Simulation summary

Hf2Zr3TiN6 in P3m1, -1.2% biaxial strain in the (0001) plane | PET-OMAD-S (machine-learned potential) | E_strain: 3.827 meV/atom | average in-plane normal stress (+ tensile, − compressive): -4.588 GPa
ZrHfCr2N4 in #10 | PBE | magnetic moment per atom: 0.51 μB/atom
Na2SrGeS4 in I-42m, -1.5% uniaxial strain along [001] | r2SCAN+D3(BJ) | computed minimum direct band gap: 2.962 eV; vs measured: unstrained Na2SrGeS4 (R3c): optical gap 3.8 eV (at an unstated temperature, from the absorption edge)
MoRu4NbC6 in #187, +4.5% uniaxial strain parallel to [0001] | PBEsol | lattice parameter a: 2.860 Å | unit-cell parameter c: 17.21 Å | volumetric mass density: 9.060 g cm⁻³ | average nearest-neighbour interatomic distance: 2.161 Å | shortest Ru–neighbor distance in the first coordination shell: 2.138 Å | longest Ru bond length in the first coordination shell: 2.210 Å
AlInScN3 in #156 | PET-OMat-S (machine-learned potential) | G_VRH: 109.6 GPa | Young's modulus E in the Hill approximation: 276.4 GPa | elastic stiffness constant C11: 359.2 GPa | elastic stiffness constant C12: 132.2 GPa | elastic stiffness constant C13: 84.78 GPa | elastic stiffness constant C33: 407.0 GPa
C14 Laves phase Fe2Nb, +2% biaxial strain parallel to (0001), zero out-of-plane strain | PBE | DOS near EF (about ±0.4 eV): 1.389 states/eV per atom | degree of spin polarisation around EF: -5.24 % | maximum atom-resolved spin moment: 1.545 μB | average in-plane normal stress (+ tensile, − compressive): 7.407 GPa
InY2N3 in #164 | mBJ | electron effective mass m*: 0.52 m_e
ZnNdSbO in #129, (001) in-plane biaxial strain of -1.5% | MACE-MPA-0 (machine-learned potential) | E_strain: 4.056 meV/atom | average in-plane normal stress (+ tensile, − compressive): -2.099 GPa